Simulation summary

| formula | symmetry | system | theory | remark | result | measured |
|---|---|---|---|---|---|---|
| ScSb3Se2Te4 | - | sheet, +1.2% uniaxial strain in its plane, at right angles to a shortest lattice vector | HSE | doubtful | electron affinity 3.98 eV | - |
| LuZnTlC₂ | P-4m2 | - | r²SCAN | doubtful | density of states within about 0.2 eV of the Fermi level 0.246 states/eV per atom | - |
| NbTi₃C₄ | Pmmm | - | GGA-PBEsol | - | lattice constant a 3.071 Å; lattice constant b 4.336 Å; lattice constant c 6.132 Å; density 5.786 g/cm³; mean distance to the nearest neighbour 2.157 Å; shortest distance from Ti to its first shell of neighbours 2.152 Å | - |
| ZnSnO₃ | R3c | uniaxial [0001] strain of -0.75% | GGA-PBE | - | mean electron effective mass 0.17 electron masses | - |
| wurtzite ZnSe | P6₃mc | - | HSE03 | - | computed band gap 2.36 eV | band gap 2.8 eV (wurtzite, 0 K, direct) |
| ordered Sn₀.₂₅Ge₀.₇₅S₀.₂₅Se₀.₇₅ | Pmm2 | at p = 8 GPa | LDA | - | volume 19.6 Å³ per atom | - |
| Sc2AlGa3N6 | Pm | - | MACE-MPA-0 (machine-learned potential) | - | bulk modulus 205 GPa | - |
| VC | Fm-3m | fixed NbC cell | LDA | - | density of states within about 0.2 eV of the Fermi level 0.759 states/eV per atom; mean Fermi velocity 3.718 10⁵ m/s; largest spin moment on one atom 0.000 μB | - |
| MoTe₂ | - | two-dimensional crystal | r²SCAN | - | electron affinity 3.95 eV | - |
| MnBi2Se4 | C2/m | -0.5% biaxial strain in the (001) plane | GGA-PBEsol | - | volume 25.3 Å³ per atom | - |
| ordered InSb₀.₇₅P₀.₂₅ | P-43m | - | LDA | - | formation energy -0.11 eV per atom | - |
| ordered Ga₀.₈Al₀.₂P₀.₄As₀.₆ | R3m | -0.5% biaxial strain parallel to (0001) | GGA-PBEsol | - | computed smallest direct gap 0.956 eV | - |
| MgGeN₂ | P3m1 | - | PBE+D3(BJ) | - | lowest optical phonon at the zone centre (negative if imaginary) 154.7 cm⁻¹ | - |
| Pd2Ni2SiGe3 | Pm | - | SevenNet-l3i5 (machine-learned potential) | - | lowest optical phonon at the zone centre (negative if imaginary) 78.12 cm⁻¹ | - |
| W₂TiMoSe₈ | Pmm2 | +2% equibiaxial strain in (010), other strain components zero | r²SCAN+D3(BJ) | - | mean distance to the nearest neighbour 2.544 Å; shortest distance from W to its first shell of neighbours 2.534 Å; longest distance from W to its first shell of neighbours 2.550 Å | - |
| TiTaW2 | Cmm2 | - | WC | - | density of states within about 0.2 eV of the Fermi level 1.116 states/eV per atom; mean Fermi velocity 3.650 10⁵ m/s | - |
| ordered AuGaS₀.₅Se₁.₅ | P3m1 | - | r²SCAN+D4 | - | volume 24.2 Å³ per atom | - |
| MgHgH₃F | Amm2 | - | HSEsol | - | computed band gap 0.97 eV | - |
| zinc-blende ZnS | F-43m | - | r²SCAN | - | volume 19.5 Å³ per atom | volume 19.09 Å³/atom (diffraction) |
| ordered Ge₀.₅Si₂.₅N₄ | I-4 | +4.5% equibiaxial strain in (100), other strain components zero | optB88-vdW | - | computed band gap 2.99 eV | - |
| scheelite-type NaO₄I | I4₁/a | -3% biaxial strain parallel to (001) | HSE06@PBE | - | computed smallest direct gap 3.939 eV | - |
| ordered CdS₀.₂₅Se₀.₂₅Te₀.₅ | Pmm2 | - | GGA-PBE | - | density 6.655 g/cm³; mean distance to the nearest neighbour 2.833 Å; lattice constant a 4.084 Å; lattice constant b 5.915 Å; lattice constant c 8.428 Å; mean distance from the Cd site to its 6 nearest neighbours 2.946 Å | - |
| ordered W₀.₅Mo₀.₅O₃ | P4/n | +1.5% equibiaxial strain in (001), other strain components zero | SevenNet-l3i5 (machine-learned potential) | - | energy relative to the unstrained cell 3.290 meV/atom; mean in-plane stress, positive in tension 3.674 GPa | - |
| wurtzite AlAs | P6₃mc | - | GFN1-xTB (tight binding) | - | elastic constant C44 22.00 GPa; Poisson's ratio (Hill average) 0.320; Vickers hardness (empirical estimate) 4.140 GPa; longitudinal speed of sound in a polycrystal 5.154 km/s; transverse speed of sound in a polycrystal 2.651 km/s; elastic Debye temperature 316.9 K | AlAs (F-43m): Knoop hardness 5 GPa, longitudinal speed of sound 5.7 km/s (approximate, derived from GaAs/AlAs superlattice line frequencies with elastic model, along growth axis, Raman folded acoustic phonons); AlAs (sphalerite, F-43m): Debye temperature 400 K; AlAs (zincblende, F-43m): Poisson's ratio 0.26 |